First-principles data

| Crystal | Symmetry | System | Method | Remark | Result | observed |
|---|---|---|---|---|---|---|
| h-BN | - | +1% biaxial strain in the (0001) plane, other dimensions held | rev-vdW-DF2 | - | avg. NN distance r$_{NN}$ 1.464 angstrom; shortest N–X distance (X in the first shell) 1.464 angstrom; maximum distance from N to its first-shell neighbors 1.464 angstrom | - |
| O$_{2}$Ru | Pa-3 | - | PBEsol | - | D(E) averaged from about 0.4 eV below to about 0.4 eV above E$_{F}$ 0.487 states/eV per atom; E − E$_{rutile}$ 43.80 meV atom⁻¹ | - |
| Mo$_{2}$S$_{4}$Se$_{2}$W | Cm | - | PBE+D3(BJ) | - | computed band gap 0.8 eV | - |
| fluorite-type Cl$_{2}$Sr | Fm-3m | -1% biaxial strain in the (001) plane | r²SCAN+D3(BJ)-ATM | doubtful | average electron effective mass 0.72 mₑ | - |
| GaIn$_{3}$SSe$_{3}$ | - | isolated sheet, -1.5% biaxial strain in its plane | PBEsol | - | average electron effective mass 0.22 mₑ | - |
| cubic Cs3AlF6 | Fm-3m | +2% uniaxial strain along [111], other dimensions held | r2SCAN | without LO-TO splitting | highest optical phonon frequency at Γ 556 cm⁻¹ | - |
| RbNiCl3 | P63/mmc | -3% biaxial strain in the (0001) plane | PET-OMat-S (machine-learned potential) | - | wavenumber of the lowest-lying optical phonon at the Brillouin zone centre (negative if imaginary) 34.79 cm⁻¹ | - |
| AlGaPSb | P3m1 | - | PBEsol | - | lattice parameter a 4.088 angstrom; c-axis lattice parameter 6.776 angstrom; crystallographic density D$_{x}$ 4.224 g cm⁻³; avg. NN distance r$_{NN}$ 2.450 angstrom; shortest Sb–X distance (X in the first shell) 2.588 angstrom; maximum distance from Sb to its first-shell neighbors 2.641 angstrom | - |
| O$_{6}$Pb$_{2}$ScTa | Pmm2 | - | PBEsol | - | E$_{form}$ -2.4 eV per atom | - |
| Ag$_{3}$Cu$_{3}$Sn$_{2}$ | Pmm2 | +2% biaxial strain in the (001) plane | PBEsol | - | D(E) averaged from about 0.2 eV below to about 0.2 eV above E$_{F}$ 0.262 states/eV per atom; average in-plane stress (tensile positive) 2.124 GPa | - |
| ordered W$_{0.5}$Mo$_{0.5}$N | Pmm2 | +2% uniaxial strain along [100] | PBEsol | - | cell volume per atom 10 Å³/atom | - |
| ordered Hf$_{0.5}$Ti$_{1.5}$N | Pmn2$_{1}$ | -2.4% biaxial strain in the (001) plane | PET-OMAD-S (machine-learned potential) | - | strain energy E$_{s}$ 7.361 meV atom⁻¹; average in-plane stress (tensile positive) -4.562 GPa | - |
| In3GaTe2S2 | P3m1 | - | r²SCAN+D3(BJ) | - | average electron effective mass 0.15 mₑ | - |
| N$_{3}$NbTa$_{2}$ | Cm | - | PBEsol | - | D(E) averaged from about 0.2 eV below to about 0.2 eV above E$_{F}$ 0.056 states/eV per atom | - |
| cubic SrTiO3 | Pm-3m | -1% biaxial strain in the (001) plane | LDA | - | cell volume per atom 11 Å³/atom | unstrained SrTiO3 (Pm-3m): volume = 11.91 Å³/atom (diffraction) |
| O$_{8}$ScTa$_{2}$Y | P2 | +0.8% biaxial strain in the (001) plane | HSEsol | - | computed band gap 5.7 eV | - |
| GeN$_{2}$OSi | Cc | - | PET-OMAD-S (machine-learned potential) | - | cell volume per atom 13 Å³/atom | - |
| ordered Hf$_{0.25}$Zr$_{0.75}$O$_{2}$ | P-4m2 | +5.4% shear strain between [110] and [001] | PBE | - | computed E$_{g}$^dir 4.213 eV | - |
| H$_{2}$ScTa | Pmmm | - | PET-MAD-S 1.6 (machine-learned potential) | - | cell volume per atom 11 Å³/atom | - |
| InAlPSb | R3m | - | PBEsol | - | arithmetic mean of the Voigt and Reuss shear moduli 29.66 GPa; Young's modulus E in the Hill approximation 76.18 GPa; stiffness matrix element C11 104.8 GPa; stiffness matrix element C12 38.52 GPa; stiffness matrix element C13 32.59 GPa; stiffness matrix element C33 112.7 GPa | - |
| B$_{4}$N$_{3}$P | Pmm2 | - | r2SCAN | - | computed band gap 0.5 eV | - |
| MgMnSeTe | Pm | +2% uniaxial strain along [001] | PBE | - | magnetic moment 0.0 μB per atom | - |
| In$_{3}$O$_{6}$Sc | R3 | +1% uniaxial strain along [11-20] | PBEsol | - | average electron effective mass 0.27 mₑ | - |
| AsNb$_{3}$P$_{2}$ | Cm | Cm order with 42% unlike pairs | LAK | - | computed band gap 0.0 eV | - |
| AsGaInSb | Pmm2 | on the lattice of InAlAsSb | LDA | - | computed band gap 0.0 eV | - |
| MoReSe$_{8}$W$_{2}$ | P3m1 | -2.25% biaxial strain in the (10-10) plane, other dimensions held | PBE+D3(BJ) | - | D(E) averaged from about 0.4 eV below to about 0.4 eV above E$_{F}$ 0.245 states/eV per atom; largest local spin magnetic moment μ$_{spin}$ 0.000 Bohr magnetons; strain energy E$_{s}$ 9.954 meV atom⁻¹; average in-plane stress (tensile positive) -3.725 GPa | - |
| Ag2Cu3InSn2 | Pm | at 3 GPa | r2SCAN | - | lattice parameter a 5.314 angstrom; lattice parameter b 4.151 angstrom; c-axis lattice parameter 6.370 angstrom; crystallographic density D$_{x}$ 9.036 g cm⁻³; avg. NN distance r$_{NN}$ 2.629 angstrom; shortest In–X distance (X in the first shell) 2.708 angstrom | - |
| Pb$_{3}$Th | Pm-3m | - | r²SCAN+SOC | - | E$_{form}$ -0.4 eV per atom | - |
| ordered WSe$_{1.25}$Te$_{0.75}$ | P3m1 | -2.25% uniaxial strain along [1-100], other dimensions held | PBE+D3(BJ) | - | avg. NN distance r$_{NN}$ 2.572 angstrom; shortest W–X distance (X in the first shell) 2.527 angstrom; maximum distance from W to its first-shell neighbors 2.712 angstrom | - |
| ordered W$_{0.5}$Mo$_{0.5}$S$_{2}$ | P-6m2 | - | optB88-vdW | - | wavenumber of the lowest-lying optical phonon at the Brillouin zone centre (negative if imaginary) 28.24 cm⁻¹ | - |
| CoSSb | P2$_{1}$3 | -1.6% biaxial strain in the (001) plane | PBEsol | - | strain energy E$_{s}$ 8.795 meV atom⁻¹; average in-plane stress (tensile positive) -5.614 GPa | - |
| GeO$_{6}$Ti$_{2}$ | C222 | - | HSE06 | - | computed E$_{g}$^dir 5.362 eV | - |